We ran PET-MAD-S 1.6 (machine-learned potential) on rhombohedral ordered Mg₀.₂Zn₀.₈S in R3m (at 4 GPa) and found that its mean atomic volume is 19.2 Å³/atom.
Experimentally, unstrained YCrO4 (I41/amd) has a volume of 13.17 Å³/atom (diffraction). We ran PET-OMat-S (machine-learned potential) on tetragonal yttrium chromate(V) in I4₁/a (biaxially strained by -2% in the (001) plane) and found that its mean atomic volume is 11.8 Å³/atom.
When InAlAsBi in R3m is calculated with WC, the mean atomic volume is 29.9 Å³/atom.
We ran DFT (PBEsol) on monoclinic ZrW₂MoN₄ in P2/m (remark: doubtful: the k-mesh, or the interpolation on it, may be too coarse) and found that its near-Fermi-level density of states (DOS, window half-width ≈ 0.2 eV) is 0.412 states/eV per atom.
In the lab, unstrained GaAs0.5P0.5 (alloy, F-43m) shows a band gap of 2.05 eV. When CuAu-ordered GaAs₀.₅P₀.₅ (biaxially strained by +2% in the (001) plane) is calculated with PBE0@PBE, the calculated bandgap is 1.91 eV.
When rhombohedral TlAuNAs in R3m (at 3 GPa) is calculated with PET-OMat-S (machine-learned potential), the mean atomic volume is 20.4 Å³/atom.
When GeO2 (P42/mnm) at ambient pressure is measured, the static permittivity is 14.5 (single crystal, in the basal plane, infrared reflectance). We ran DFT (PBEsol) on argutite (germanium oxide) (at 10 GPa) and found that its static dielectric constant κ is 12.6.
We ran PET-OMAD-S (machine-learned potential) on orthorhombic TiMoSi₄ in F222 and found that its mean atomic volume is 13.5 Å³/atom.
We ran PET-OMat-S (machine-learned potential) on orthorhombic ordered PbS₀.₅Se₀.₅ in Amm2 (remark: doubtful: it includes the strain energy of another functional's geometry) and found that its formation enthalpy is -0.50 eV per atom.
We ran PET-OMAD-S (machine-learned potential) on monoclinic WAl₄ in Cm and found that its mean atomic volume is 15.8 Å³/atom.
When rhombohedral Ga₂Al₂AsSb₃ in R3m (uniaxial [0001] strain of -2.25%) is calculated with PET-OMat-S (machine-learned potential) (remark: without LO-TO splitting), the highest optical phonon frequency at Γ is 330 cm^-1.
When rhombohedral In₅B₂P₄As₃ in R3m is calculated with PET-OMat-S (machine-learned potential), the second-order elastic constant C44 is 26.87 GPa.
When GeSi2N4 in P21/m is calculated with HSE06@PBE, the calculated bandgap is 5.40 eV.
We ran DFT (PBE) on Ge3Si5 in Cm (+3% uniaxial strain along [100]) and found that its conduction-band effective mass is 0.26 m0.
We ran PBE+U on monoclinic Na₂CrF₅ in C2/c and found that its net magnetic moment μ is 0.38 Bohr magnetons per atom.
When tetragonal ordered Sc₀.₆In₀.₄N in I4/mmm is calculated with DFT (PBE), the second-order elastic constant C13 is 119.1 GPa, the second-order elastic constant C33 is 291.2 GPa, the second-order elastic constant C44 is 133.8 GPa, the ν (Hill average) is 0.231, the longitudinal acoustic velocity (polycrystalline average) is 7.569 km s⁻¹ and the polycrystalline shear wave velocity is 4.476 km s⁻¹.